Compound & Symmetry & experiment & Method & Cell volume per atom [Å^3/atom] \\
\hline
Zr3Pt3As4 & I-43d & - & r2SCAN+rVV10 & 18.4 \\
V3Re3RuSi & R3m & - & r2SCAN & 13.4 \\
sodium iron arsenide (NaFe₂As₂) & I4/mmm, tetragonal & - & PBE & 18.0 \\
Lu2CI2 & R-3m & - & r2SCAN+rVV10 & 25.2 \\
Heusler GaNbRu₂ & Fm-3m, cubic & - & r2SCAN & 14.6 \\
thallium titanium fluoride (Tl₂TiF₆) & P-3m1, trigonal & - & PBE0 & 17.2 \\
Cs2ScGaBr6 & Fm-3m & - & r2SCAN+rVV10 & 34.8 \\
ytterbium palladium germanide (Yb₃Pd₄Ge₄) & Immm, orthorhombic & - & PBE & 19.0 \\
CaAl2Si2-type BaCd2As2 & P-3m1 & - & HSE06 & 27.7 \\
Ra2GdWO6 & Cmc21 & - & r2SCAN+U & 16.1 \\
OsCs₂O₄Cl₂ & P-4, tetragonal & - & r2SCAN+rVV10 & 28.5 \\
cesium gold chloride (CsAuCl₂) & P6₃/mmc, hexagonal & - & HSEsol & 47.6 \\
strontium nickel ruthenium oxide (SrNiRuO₆) & P312, trigonal & - & r2SCAN+U & 12.9 \\
barium bismuth scandium oxide (Ba₂BiScO₆) & R-3, rhombohedral & - & PBE & 15.1 \\
cesium iron oxide (CsFeO₂) & Pca2₁, orthorhombic & - & r2SCAN+U & 18.6 \\
Rb₂Mn₂O₉Te₂ & R3m, rhombohedral & - & r2SCAN+U & 15.4 \\
CsHgCl3 & P213 & CsHgCl3 (P21/c): volume = 31.11 Å³/atom (diffraction) & PBE & 49.3 \\
BiW3O9 & Cmcm & - & r2SCAN & 14.0 \\
lithium lutetium telluride (LiLuTe₂) & P-3m1, trigonal & - & r2SCAN & 27.8 \\
thallium manganese chromium chloride (Tl₂MnCrCl₆) & I4/mmm, tetragonal & - & r2SCAN+rVV10 & 24.4 \\
barium molybdenum fluoride (BaMoF₆) & Fm-3m, cubic & - & r2SCAN+U & 23.7 \\
ordered In₀.₅Al₀.₅Br₂ & I4₁/a, tetragonal & - & r2SCAN+rVV10 & 32.7 \\
Lu2AsO2 & Ibam & - & r2SCAN & 17.6 \\
potassium silver copper oxide (KAg₂CuO₄) & P4/mmm, tetragonal & - & r2SCAN & 15.6 \\
hafnium nickel phosphide (HfNiP) & Pnma, orthorhombic & - & PBE & 14.0 \\
Lu-Rh-Zn compound LuRh₄Zn₃ & Im-3m, cubic & - & r2SCAN & 14.5 \\
RbCdSb & P63/mmc & - & HSEsol & 36.2 \\
lutetium silver fluoride (Lu₁₁Ag₉F₄₂) & P4/m, tetragonal & - & HSE06 & 13.8 \\
KInS2 & P41212 & KInS2 (C2/c): volume = 27.91 Å³/atom (diffraction) & r2SCAN & 28.4 \\
rubidium lithium scandium antimonide (Rb₂LiScSb₂) & Pccm, orthorhombic & - & r2SCAN & 34.8 \\
cerium nickel phosphide (Ce₂Ni₁₂P₇) & P-6, hexagonal & - & r2SCAN & 12.5 \\
NiPdO₅P & C2/c, monoclinic & - & r2SCAN+U & 11.3 \\